Computed values

In the lab, YCu5 (P6/mmm) shows a volume of 14.76 Å³/atom (diffraction). We ran r²SCAN on CaCu5-type YCu₅ and found that its volume per atom is 14.6 Å^3/atom.
We ran r2SCAN+D4 on WMo₂Se₆ (space group P3m1, No. 156) and found that its volume per atom is 20.8 Å^3/atom.